Computed values

| crystal | space group | system | observed | functional | remark | theoretical VBM–CBM gap [eV] |
|---|---|---|---|---|---|---|
| Co1 Ni2 Pd1 | P3m1, #156 | (11-20) slab, 6.4 Å film | - | r2SCAN meta-GGA | - | 0.00 |
| F6 Rh1 Zn1 | R-3, #148 | - | - | HSE06 hybrid DFT | - | 2.19 |
| Si10 Ta2 W3 | C2/m, #12 | (100) slab, 12.5 Å film | - | r2SCAN meta-GGA | - | 0.00 |
| Ca2 Ga1 Sr1 | P4/mmm, #123 | (110) slab, 7.9 Å film | - | r2SCAN meta-GGA | - | 0.00 |
| Ag2CuSnSe4 | I-4 | (100) surface, 11.7 Å film | - | GAM | doubtful: the gap is so narrow that the bands may be crossed or inverted | 0.04 |
| Ni1 P1 S1 | Pca21, #29 | - | - | PBEsol+DMFT | - | 0.00 |
| IrAl3 | Pnma | (100) surface, 10.6 Å film | - | HSE06 hybrid DFT | - | 0.00 |
| zirconium tungstate | P-3m1, #164 | - | ZrW2O8 (P213): optical gap = 4.0 eV (at an unstated temperature) | HSE06+D3 | - | 5.05 |
| C2 Ge1 Nb4 Sb1 | P-6m2, #187 | (11-20) slab, 8.2 Å film | - | HSE06 hybrid DFT | - | 0.00 |
| BiIn2Sb3Te9 | Cm | - | - | rVV10 | - | 0.00 |
| Gd1 Li1 O2 | Pnma, #62 | (100) slab, 11.3 Å film | - | HSE06 hybrid DFT | - | 4.65 |
| Cu2 La1 | I41/amd, #141 | (110) slab, 12.7 Å film | - | r2SCAN meta-GGA | - | 0.00 |
| Ba2 Ge1 Ni1 | R3m, #160 | (11-20) slab, 8.5 Å film | - | DFT (PBEsol) | - | 0.00 |
| Cd1 Cl1 I1 | P21/m, #11 | - | - | MVS | - | 3.77 |
| Ag2 Cu3 Hg2 Pt1 | Pmmm, #47 | - | - | r²SCAN-L | - | 0.00 |
| Hf1 Pd4 Zn5 | P4/mmm, #123 | - | - | HSE06 hybrid DFT | - | 0.00 |
| Al2 As3 Ga1 | P3m1, #156 | (11-20) slab, 6.0 Å film | - | HSE06@PBE | - | 1.00 |
| Ca1 Mg2 Y3 | P4/mmm, #123 | (110) slab, 7.9 Å film | - | DFT (PBEsol) | - | 0.00 |
| Ge2 Hf1 O8 Sn1 | Cmmm, #65 | (100) slab, 9.7 Å film | - | HISS+SOC | - | 3.26 |
| Cs2 Sb1 Tl1 | Imm2, #44 | - | - | HISS+SOC | - | 0.46 |
| ordered Sn4BiAs1.5P0.5 | Pm, #6 | - | - | HSE06 hybrid DFT | - | 0.00 |
| As1 Cu1 In2 Te2 | F222, #22 | - | - | M06-2X | - | 3.12 |
| bismuth tantalate | Cm, #8 | - | BiTaO4 (phase not stated): band gap = 2.7 eV | TM | - | 2.92 |
| ordered Sc0.5Al0.5N | P4/nmm, #129 | (110) slab, 10.8 Å film | - | HSEsol | - | 1.85 |
| Pt2 S2 Se4 Zr1 | Cm, #8 | ultrathin sheet, 4 layers | - | r²SCAN+D3(BJ) | - | 0.82 |
| In2 S2 Se1 Si1 | P-1, #2 | ultrathin sheet, 2 layers | - | r²SCAN+rVV10 | - | 1.81 |
| La1 O6 Sc2 Y1 | Pmn21, #31 | - | - | HISS+SOC | - | 7.04 |
| ordered Hf1.5Ti0.5V3Mo2 | Cm, #8 | - | - | HSE06 hybrid DFT | - | 0.00 |
| barium magnesium fluoride | Cmcm, #63 | (010) slab, 21.6 Å film | bulk BaMgF4 (Cmc21): optical gap = 9.5 eV (absorption onset from transmission and excitation spectra) | HSE06 hybrid DFT | - | 8.73 |
| Cu1 Pt2 Si2 Sr1 | P-3m1, #164 | - | - | HSE06 hybrid DFT | - | 0.00 |
| Ge1 Si4 Sn1 | I-4m2, #119 | (100) slab, 4.0 Å film, hydrogen-capped | - | optPBE-vdW | - | 1.61 |
| As3 Ga1 In2 | C2221, #20 | (110) slab, 5.7 Å film | - | HSEsol | - | 0.83 |